[DFT (PBE)] L10 AgAu: formation enthalpy = -0.06 eV per atom [experiment: Ag0.5Au0.5 (alloy, Fm-3m): formation enthalpy = -0.95 kcal/mol (solid solution)]
[DFT (PBE)] orthorhombic VTiSi4 (space group Amm2): formation enthalpy = -0.42 eV per atom
[DFT-LDA] wurtzite indium arsenide (remark: doubtful: it includes the strain energy of another functional's geometry): formation enthalpy = -0.17 eV per atom [experiment: InAs (F-43m): formation enthalpy = -58.6 kJ/mol (298 K)]
[DFT (PBE)] orthorhombic ReP3 (space group Pnma): formation enthalpy = -0.35 eV per atom
[DFT-LDA] tetragonal ordered Hf0.5Zr0.5C (space group P4/mmm) (remark: doubtful: it includes the strain energy of another functional's geometry): formation enthalpy = -0.96 eV per atom
[PBE+D3(BJ)] FeNbSe4 (space group Cm): formation enthalpy = -0.57 eV per atom
[PBE+D3(BJ)] monoclinic ordered BeCd0.5Zn0.5Se2 (space group Cm): formation enthalpy = -0.64 eV per atom
[DFT (PBEsol)] orthorhombic ordered CrTa0.5Nb0.5O4 (space group C222) (remark: doubtful: it includes the strain energy of another functional's geometry): formation enthalpy = -2.42 eV per atom
[RPBE] LiGaTe2 (space group R3m) (remark: doubtful: it includes the strain energy of another functional's geometry): formation enthalpy = -0.54 eV per atom
[DFT (PBE)] wurtzite zinc selenide: formation enthalpy = -0.71 eV per atom [experiment: ZnSe (F-43m): formation enthalpy = -163 kJ/mol (298 K)]
[DFT (PBE)] B2 RuTi: formation enthalpy = -0.74 eV per atom [experiment: formation enthalpy = -154 kJ/mol (by calorimetry)]
[r2SCAN+D3(BJ)] chalcopyrite copper aluminum disulfide (space group I-42d) (remark: doubtful: it includes the strain energy of another functional's geometry): formation enthalpy = -1.01 eV per atom
[SevenNet-l3i5 (machine-learned potential)] GaAlSb2 (space group R3m): formation enthalpy = -0.15 eV per atom
[DFT (PBE)] InAlSe3 (space group R3c): formation enthalpy = -0.61 eV per atom
[MACE-MPA-0 (machine-learned potential)] cubic In4Sb3N (space group P-43m): formation enthalpy = 0.05 eV per atom
[DFT (PBEsol)] trigonal Ta2CN (space group P3m1): formation enthalpy = -0.40 eV per atom
[PET-OMAD-S+D3(BJ) (machine-learned potential)] monoclinic GaAl3In2Sb2As4 (space group C2): formation enthalpy = -0.15 eV per atom
[PBE+D3(BJ)] In5GaSe5S (space group Cm): formation enthalpy = -0.51 eV per atom
[DFT (r2SCAN)] ordered Al0.75Ga0.25Te0.5Se0.5, 2D sheet (remark: doubtful: it includes the strain energy of another functional's geometry): formation enthalpy = -0.58 eV per atom
[DFT (PBEsol)] CoIr2Ni5Si8 (space group Pm): formation enthalpy = -0.64 eV per atom
[PET-OMAD-S (machine-learned potential)] In2Al3As5 (space group R3m): formation enthalpy = -0.32 eV per atom
[SevenNet-0 (machine-learned potential)] η-Zn2Mg (space group P6_3/mmc): formation enthalpy = -0.13 eV per atom [experiment: formation enthalpy = -32.7 kJ/mol (Zn2Mg type (C14), 298 K)]
[DFT (PBE)] mohite (dicopper tin trisulfide): formation enthalpy = -0.34 eV per atom [experiment: formation enthalpy = -263.8 kJ/mol (powder, measured enthalpy of 2CuS + SnS reaction)]
[PET-MAD-S 1.6 (machine-learned potential)] BaCu2S2 (space group I4/mmm): formation enthalpy = -1.15 eV per atom
[MACE-MPA-0+D3(BJ) (machine-learned potential)] monoclinic ordered Cd0.5Zn0.5Cl2 (space group C2/m), 2D sheet, 1-layer-thick film: formation enthalpy = -1.22 eV per atom
[PET-OMat-S (machine-learned potential)] monoclinic ordered MgIn2Sb0.75As0.25 (space group Cm): formation enthalpy = -0.08 eV per atom
[PBE+D3] GaAl3As2P2 (space group Pm): formation enthalpy = -0.53 eV per atom
[PW91] trigonal In3PAs2 (space group P3m1) (remark: doubtful: it includes the strain energy of another functional's geometry): formation enthalpy = -0.24 eV per atom
[DFT (PBEsol)] OsO2 (space group P42/mnm): formation enthalpy = -0.97 eV per atom [experiment: formation enthalpy = -294.55 kJ/mol (298 K)]
[MACE-MPA-0 (machine-learned potential)] monoclinic Lu4O3S3 (space group Pm): formation enthalpy = -2.88 eV per atom
[SevenNet-l3i5+D3(BJ) (machine-learned potential)] BiSb5Se2Te7 (space group Cm): formation enthalpy = -0.18 eV per atom
[SevenNet-0 (machine-learned potential)] trigonal Co9Ta2Ti (space group P3m1): formation enthalpy = -0.19 eV per atom